Lattice constant a, by material and method

hexagonal BiPO4 (P3121)
- calculated, r2SCAN: 7.003 Å
- lab: 6.966 Å (diffraction)
- lab: 6.986 Å (ximengite)

Nb2C (P-3m1)
- calculated, PBE: 3.134 Å
- calculated, PBEsol: 3.108 Å
- calculated, r2SCAN: 3.133 Å
- lab: 3.122 Å (Mo2C type)
- lab: 3.128 Å (Mo2C type, pseudohexagonal)

Cs2NaBiCl6 (Fm-3m)
- calculated, r2SCAN: 10.87 Å
- calculated, SCAN: 10.82 Å
- calculated, HSE06: 10.98 Å
- calculated, BLYP: 11.26 Å
- calculated, PBE0: 10.97 Å
- lab: 10.843 Å (298 K, diffraction)
- lab: 10.839 Å (cubic double perovskite, single crystal, 300 K, X-ray diffraction)

D022 Mn3Ga
- calculated, PBEsol: 3.727 Å
- lab: 3.901 Å (D022)
- lab: 3.909 Å (Al3Ti type, powder, 300 K, XRD Rietveld refinement)
- lab: 3.91 Å (D0_22, polycrystal, annealed at 400 C, XRD Rietveld refinement)
- lab: 3.912 Å (tetragonal D0_22, 300 K, X-ray diffraction)